First-principles data

cubic europium(II) fluoride by r2SCAN+rVV10 → mean atomic volume 16.1 Å^3/atom; vs observed: volume = 16.23 Å³/atom (diffraction)
CrP4 (space group C2/c) by B3LYP → Debye characteristic temperature 613 K
monoclinic Rb₃Nb₂AsSe₁₁ (space group Cc, no. 9), structure relaxed with r2SCAN+rVV10 by G0W0 from r2SCAN → computed band-gap energy 2.31 eV
rhombohedral perovskite cesium germanium bromide by RPBE (remark: it relaxed far from the starting structure) → formation energy -1.15 eV per atom
barite (barium sulfate) by BEEF-vdW → modulus of elasticity in shear (isotropic) 16.9 GPa, effective isotropic Young modulus Y 45.3 GPa, isotropic Poisson's ratio 0.339, stiffness matrix element C11 77.6 GPa, stiffness matrix element C12 38.5 GPa, stiffness matrix element C13 30.2 GPa; vs observed: shear modulus = 23.8 GPa (barite), Young's modulus = 57.8 GPa (barite, polycrystal, natural massive barite), Poisson's ratio = 0.33 (barite)
zinc-blende GaSb (space group F-43m) by vdW-DF3-opt2 → bulk elastic modulus 47 GPa; vs observed: bulk modulus = 56.4 GPa (at 298 K, from ultrasonic wave velocities)
KTP-type potassium titanyl arsenate by BLYP (remark: of the electrons alone, at long wavelengths) → n 1.92, n_max − n_min 0.0966; vs observed: size of the birefringence = 0.0863 (at 1064 nm)
orthorhombic cesium lead bromide (space group Pnma, no. 62) by AM05 → mean atomic volume 40.6 Å^3/atom; vs observed: volume = 39.83 Å³/atom (diffraction)
AlB2-type yttrium diboride by SCAN → mean atomic volume 12.0 Å^3/atom; vs observed: volume = 12.12 Å³/atom (diffraction)
L21 Pd₂ZrIn by BEEF-vdW → formation energy -0.67 eV per atom
hexagonal perovskite Ba₅Ta₄O₁₅, r²SCAN-relaxed geometry by r2SCAN with independent particles and HSE06's gap, at 589 nm → n 2.11, n_max − n_min 0.0851
C14 NbFe₂ by HSE06+D3 → mean atomic volume 13.7 Å^3/atom